Calculated properties

PBEsol predicts that NiFe (space group P2/m) has a density of states within about 0.4 eV of the Fermi energy of 1.040 states/eV per atom, a spin polarisation of the electronic states near the Fermi level of -37.71 % and a maximum spin magnetic moment on a single atom of 2.564 μB. In experiments on NiFe (alloy, Fm-3m), the ordered moment is 2.6 μB (for Fe, neutron diffuse scattering). r²SCAN gives a neutral phosphorus vacancy (V_P) (4-fold site) in Mo₂P₃ (space group P-6m2) (35-site supercell) a density of states within about 0.4 eV of the Fermi energy of 0.297 states/eV per atom.